DFT results

Cs3F6Ga in I4/mmm, No. 139 was studied in PBEsol, where its heat of formation equals -2.76 eV per atom. Within PET-MAD-S 1.6 (machine-learned potential), Au9Li in Pmmm, No. 47 is found to have a heat of formation of -0.12 eV per atom. Within rSCAN, hcp Co in P63/mmc is found to have a density of states N(E) averaged over approximately E_F ± 0.2 eV of 0.819 states/eV per atom, a Fermi velocity averaged over the Fermi surface of 3.902 10⁵ m/s, a spin polarisation near the Fermi level of -69.49 % and a highest spin moment of any atom of 1.776 μB. When it is measured, the ordered moment is 1.71 μB (powder, for Co). ordered GaSe0.75S0.25 in P63mc, No. 186 (+2.4% [1-100] uniaxial strain) was studied in HSE06+D3(BJ), where its calculated direct band gap equals 1.744 eV. Within PBEsol, Al5Fe in P-62m, No. 189 (spin-unpolarized) is found to have a cell length a of 4.713 Å, a cell length c of 4.420 Å, a calculated density of 3.725 g/cm^3 and an average nearest-neighbor distance of 2.638 Å. TiSiC2 in P63mc (+3.6% shear strain between [0001] and [11-20]) was studied in PBEsol (remark: without LO-TO splitting), where its highest phonon wavenumber at q = 0 (without LO–TO splitting) equals 792 cm^-1. NiV in I41/amd, No. 141 was studied in HSE06, where its net magnetization equals 0.90 μ_B/atom. Within LDA, CrPPt5 in P4/mmm, No. 123 (spiral order, spins rotating in 120° steps) is found to have a calculated energy band gap of 0.00 eV. YVO4 in I41/amd (-2% biaxial strain in the (100) plane) was studied in SCAN, where its hole conductivity effective mass (directional harmonic mean) equals 4.221 mₑ. Within PBEsol, C3N3Ta4V2 in P3m1, No. 156 (keeping the V2W4C3N3 lattice) is found to have an incompressibility of 403 GPa. Within rVV10, S2Sb3 in I4/mmm, No. 139 is found to have a volume per atom of 25.6 Å^3/atom. H4Pb in I-43m, No. 217 was studied in LDA (remark: doubtful: it includes the strain energy of another functional's geometry), where its heat of formation equals 0.41 eV per atom.